Computed values

When NbO₄Sc (space group P4̄m2, tetragonal) is calculated with r2SCAN, the lattice parameter along the a axis is 3.496 Å, the cell length c is 5.201 Å, the mass density is 5.275 g/cm^3 and the average distance from each atom to its closest neighbor is 2.010 Å.

When K₂Mn₂O₅Rb₂ (space group P2₁/c, monoclinic) is calculated with PBE+U, the lattice parameter along the a axis is 6.685 Å, the unit cell dimension b is 6.392 Å, the cell length c is 10.06 Å and the β angle of the conventional unit cell is 100.4 °.

We ran PBE on Au₃Li (space group Pm3̄m, cubic) and found that its lattice parameter along the a axis is 4.077 Å, its mass density is 14.65 g/cm^3 and its average distance from each atom to its closest neighbor is 2.883 Å. Experimentally, it has a = 3.973 Å (diffraction).

When AgAuMgSn (space group F4̄3m, cubic) is calculated with PBEsol, the lattice parameter along the a axis is 6.718 Å, the mass density is 9.811 g/cm^3, the average distance from each atom to its closest neighbor is 2.909 Å, the minimum first-shell distance around Sn is 2.909 Å and the maximum first-shell Sn–neighbour separation r_max is 2.909 Å.

When Mo₂SSeTe₂ (space group P3m1, trigonal) ((0001) plane strained biaxially by +1%) is calculated with r²SCAN+rVV10, the lattice parameter along the a axis is 3.418 Å, the cell length c is 13.43 Å, the mass density is 6.823 g/cm^3, the average distance from each atom to its closest neighbor is 2.599 Å, the minimum first-shell distance around Se is 2.566 Å and the maximum first-shell Se–neighbour separation r_max is 2.566 Å.

When As₄CoMn (space group P2/m, monoclinic) is calculated with PBEsol, the lattice parameter along the a axis is 5.269 Å, the unit cell dimension b is 2.867 Å, the cell length c is 5.956 Å, the mass density is 7.632 g/cm^3, the average distance from each atom to its closest neighbor is 2.356 Å and the β angle of the conventional unit cell is 90.07 °.

When Si₄Ti₃Zr (space group Pm, monoclinic) (under an applied pressure of 2 GPa) is calculated with LDA, the lattice parameter along the a axis is 5.001 Å, the unit cell dimension b is 3.619 Å, the cell length c is 6.516 Å, the mass density is 4.888 g/cm^3 and the average distance from each atom to its closest neighbor is 2.471 Å.

When HfO₄Zr (space group P4̄m2, tetragonal) is calculated with PBEsol, the lattice parameter along the a axis is 3.567 Å, the cell length c is 5.160 Å, the mass density is 8.442 g/cm^3, the average distance from each atom to its closest neighbor is 2.062 Å, the minimum first-shell distance around O is 2.057 Å and the maximum first-shell O–neighbour separation r_max is 2.066 Å.

We ran PBEsol on O₄TaY (space group P4̄m2, tetragonal) (under an applied pressure of 4 GPa) and found that its lattice parameter along the a axis is 3.538 Å, its cell length c is 5.282 Å, its mass density is 8.386 g/cm^3 and its average distance from each atom to its closest neighbor is 2.095 Å. As measured, O4TaY (phase not stated) at ambient pressure has a density of 7.5 g/cm³ (Nb-activated phosphor).

When GaGe₂InTe₅ (space group P3m1, trigonal) (under an applied pressure of 1 GPa) is calculated with rVV10, the lattice parameter along the a axis is 4.244 Å, the cell length c is 16.69 Å, the mass density is 6.173 g/cm^3, the average distance from each atom to its closest neighbor is 2.912 Å, the minimum first-shell distance around In is 2.924 Å and the maximum first-shell In–neighbour separation r_max is 3.151 Å.

When KMgNiO6I (space group P312) (+1.2% biaxial strain in the (0001) plane) is calculated with r2SCAN, the lattice parameter along the a axis is 5.246 Å, the cell length c is 6.443 Å, the mass density is 3.730 g/cm^3, the average distance from each atom to its closest neighbor is 2.034 Å, the minimum first-shell distance around O is 1.899 Å and the maximum first-shell O–neighbour separation r_max is 2.094 Å.

When NiMn (space group R-3m) is calculated with LDA, the lattice parameter along the a axis is 2.400 Å, the cell length c is 12.04 Å, the mass density is 9.425 g/cm^3, the average distance from each atom to its closest neighbor is 2.400 Å, the minimum first-shell distance around Mn is 2.400 Å and the maximum first-shell Mn–neighbour separation r_max is 2.439 Å.

We ran r2SCAN on Ba₂O₉PbZr₃ (space group P4/mmm, tetragonal) (under an applied pressure of 5 GPa) and found that its lattice parameter along the a axis is 4.153 Å, its cell length c is 12.45 Å, its mass density is 6.956 g/cm^3, its average distance from each atom to its closest neighbor is 2.243 Å and its mean distance between the zirconium site and the 6 closest atoms is 2.076 Å.

When EuFe₄Sn₂ (space group Pnnm, orthorhombic) is calculated with PBE+U, the lattice parameter along the a axis is 7.452 Å, the unit cell dimension b is 8.328 Å and the cell length c is 4.179 Å.

When BiFeMnO₆Sr (space group R3, rhombohedral) (-3% [0001] uniaxial strain) is calculated with PBE, the lattice parameter along the a axis is 5.598 Å, the cell length c is 13.11 Å, the mass density is 7.048 g/cm^3, the average distance from each atom to its closest neighbor is 2.045 Å, the minimum first-shell distance around Mn is 1.917 Å and the maximum first-shell Mn–neighbour separation r_max is 1.960 Å.

We ran PBEsol on Ge₃Si₅ (space group Pmm2, orthorhombic) ((001) plane strained biaxially by +1.5%) and found that its lattice parameter along the a axis is 3.969 Å, its unit cell dimension b is 7.935 Å, its cell length c is 5.456 Å, its mass density is 3.462 g/cm^3, its average distance from each atom to its closest neighbor is 2.394 Å and its minimum first-shell distance around Ge is 2.414 Å.